DFT results

According to PBEsol, the Mg_In defect (next to 4 In and 8 Zr) in In3Zr5 (Cmmm) (16.7% Mg) has a density of states within about 0.4 eV of the Fermi level of 0.912 states/eV per atom. According to r²SCAN, Y substituting for Ta (site 1 of 2) in BiTaO4 (P-1) (1 in 4) has a computed widest gap near the Fermi level of 2.422 eV and a computed gap between filled and empty levels of 0.977 eV. Experiment gives undoped BiTaO4 (P-1) a band gap of 3.06 eV (powder, UV-vis diffuse reflectance). According to HISS, the (100) surface of Pb4CdTe5 (C2/m) (3.9 Å film) has a computed smallest direct gap of 0.547 eV. According to HSE06, the Cr_Ti defect in rhombohedral BTO (R3m) (11.1% Cr) has a net spin moment of the cell of 2 μB and a largest spin moment on one atom of 2.002 μB. At the MACE-MPA-0 (machine-learned potential) level, a (110) slab of inverse Heusler CoFe2Ge (6.0 Å film) shows a surface energy of 1.78 J/m². At the MACE-MPA-0 (machine-learned potential) level, a (100) slab of C4NiSc3 (Immm) (5.1 Å film) shows a surface energy of 2.03 J/m². At the LDA level, a (100) film of WRh2Co (about 8 Å thick ({0001} on the underlying hexagonal axes), with Ir for the outermost Co) shows a density of states within about 0.2 eV of the Fermi level of 0.979 states/eV per atom, a spin polarisation near the Fermi level of 2.38 % and a largest spin moment on one atom of 0.623 μB. According to PBEsol, Fe2HfSi2 (Pbcm) has a lattice constant a of 7.352 Å, a lattice constant b of 6.948 Å, a lattice constant c of 4.975 Å, a density of 9.053 g/cm³, a mean distance to the nearest neighbour of 2.362 Å and a shortest distance between two atoms of 2.260 Å. In experiments on it, a = 7.445, b = 7.054, c = 5.057 Å (orthorhombic HfFe2Si2 type, powder X-ray diffraction, on the paper's own axes).